Simulation summary

| formula | space group | case | theory | remark | result | expt. |
|---|---|---|---|---|---|---|
| rock-salt tin selenide | Fm-3m | (001) surface plane, slab thickness = 15.0 Å | BLYP | - | IP 3.75 eV | SnSe (orthorhombic (GeS-type, Pnma)): ionisation energy 4.92 eV ((100) face, XPS secondary cut-off) |
| ordered Sc0.5In0.5N | P4/mmm | - | revPBE | doubtful: it includes the strain energy of another functional's geometry | formation energy -0.76 eV atom⁻¹ | - |
| NiSi2Ti | P4/mmm | substitutional palladium impurity at the nickel site (PdNi), 25% Pd doping | GGA-PBE | - | DOS within ~0.4 eV of EF 0.484 states/eV per atom | - |
| Mg4CdZnO6 | P-3m1 | Li substituting for Zn, 1 in 4 | HSE03 | - | theoretical widest gap in the density of states around EF 3.361 eV; theoretical energy of the lowest unoccupied state relative to the highest occupied state 0.000 eV; net spin magnetisation per cell 1 μB; largest atomic spin magnetic moment 0.115 μB | - |